Calculated properties

| formula | space group | observed | functional | result |
|---|---|---|---|---|
| InLa2O2 | I4/mmm | - | Boltzmann equation in r²SCAN | coherence fraction κ_C/(κ_P + κ_C) at 300 K from r2SCAN BTE calculations 2.39 %; r2SCAN average phonon linewidth-to-frequency ratio at 300 K 2.6 % |
| orthorhombic CaTiO3 | Pnma | thermal conductivity = 4.06 W/(m K) (polycrystal, 95.2% dense, 320 K, less the electrons' part, laser flash) | Boltzmann equation in r²SCAN | coherence fraction κ_C/(κ_P + κ_C) at 300 K from r2SCAN BTE calculations 41.12 %; lattice thermal conductivity anisotropy κ_max/κ_min at 300 K (r2SCAN) 1.12; lattice thermal conductivity along the least conductive direction at 300 K (r2SCAN) 3.03 W/(m K); r2SCAN average phonon linewidth-to-frequency ratio at 300 K 6.3 %; average κ_L at 300 K (BTE, r2SCAN) 3.19 W/(m K) |